- tungsten tetrafluoride [Fmmm, no. 69]: r²SCAN+U largest atomic moment 0.87 μB, magnetisation 0.00 T, lead of parallel spins over the best other order -59 meV per magnetic atom
- lithium hexafluoroaurate [R-3, no. 148]: r²SCAN+rVV10 density 5.69 g/cm³, energy above competing phases -128 meV/atom, cohesive energy 3.01 eV/atom
- YPt2Si [Cmcm, no. 63]: PBE volume 18.8 Å³/atom
- Li2Ca [P6/mmm, no. 191]: PBE formation energy 0.05 eV/atom; vs measured: Li2Ca (P63/mmc): formation enthalpy = -8.701 kJ/mol, or -0.03006 eV/atom (solution calorimetry in liquid Sn)
- LuRhIn [Pnma, no. 62]: r2SCAN net magnetic moment 0.00 μB/atom
- TlScZrS6 [C2/m]: r2SCAN volume 22.4 Å³/atom
- RbAgSe [P4/nmm, no. 129]: r2SCAN net magnetic moment 0.00 μB/atom
- BaZr2F10 [C2/c]: PBE0 calculated band gap 9.74 eV
- BaFeCu5P2 [P4/mmm]: r²SCAN+rVV10 largest atomic moment 2.78 μB, magnetisation 0.00 T, size of the spin polarisation at Fermi level 0.0 %, lead of parallel spins over the best other order -93 meV per magnetic atom
- GdNb2B6 [P6_3/mmc, no. 194]: r2SCAN shear modulus 202 GPa, Young's modulus 475 GPa
- A-site-ordered perovskite EuCu3Fe4O12: r2SCAN net magnetic moment 0.37 μB/atom
- Ce(HPO3)2 [P-3m1]: r²SCAN+rVV10 density 3.36 g/cm³, energy above competing phases 120 meV/atom, cohesive energy 5.29 eV/atom
- LuRe2OsSi2 [Amm2, no. 38]: PBEsol volume 16.0 Å³/atom
- ReCo2Be20 [Fd-3m]: r2SCAN calculated band gap 0.00 eV
- ScOs2 [Fd-3m, no. 227]: r2SCAN volume 16.6 Å³/atom
- RbAg3Se2 [C2/m]: r2SCAN net magnetic moment 0.00 μB/atom
- K2TcOF4 [P4/mmm, no. 123]: r2SCAN calculated band gap 1.84 eV
- KAgPdF6 [I-4, no. 82]: HSE06 calculated least direct gap 2.23 eV
- CaPbLu2O5 [P2_1/m, no. 11]: r2SCAN net magnetic moment 0.00 μB/atom
- Na3MgVO5 [C2/m, no. 12]: HSE06 calculated band gap 3.40 eV
- Ti2AgAl [I4/mmm, no. 139]: optB86b-vdW formation energy -0.18 eV/atom
- Li4Ni3Mn3O10 [P-1, no. 2]: r²SCAN+rVV10 formation energy -1.92 eV/atom
- PdSnF6 [R-3, no. 148]: r2SCAN density 5.00 g/cm³, energy above competing phases -58 meV/atom, cohesive energy 3.81 eV/atom
- CaHfF6 [P-31c, no. 163]: r2SCAN density 4.08 g/cm³
- aluminum oxychloride [P4_2/nmc, no. 137]: r2SCAN formation energy -2.57 eV/atom; vs measured: AlOCl (Pmmn): formation enthalpy = -794.8 kJ/mol (powder, 298 K, solution calorimetry)
- Tl2HgI4 [Ama2, no. 40]: r²SCAN+rVV10 density 6.74 g/cm³, cohesive energy 2.17 eV/atom
- SrBe(OH)4 [P21]: r2SCAN formation energy -1.88 eV/atom
- Ca2Fe3O8 [P-1, no. 2]: r2SCAN largest atomic moment 2.95 μB, lead of parallel spins over the best other order -88 meV per magnetic atom
- Cs3Sb7 [P6_3, no. 173]: HSE06 calculated least direct gap 1.81 eV
- zinc tin nitride [Pm, no. 6]: HSE06 calculated least direct gap 1.22 eV
- Fe4CrO8 [C2/m]: r²SCAN+U formation energy -1.68 eV/atom
- Zr2Al3C4 [P-6m2, no. 187]: r2SCAN net magnetic moment 0.00 μB/atom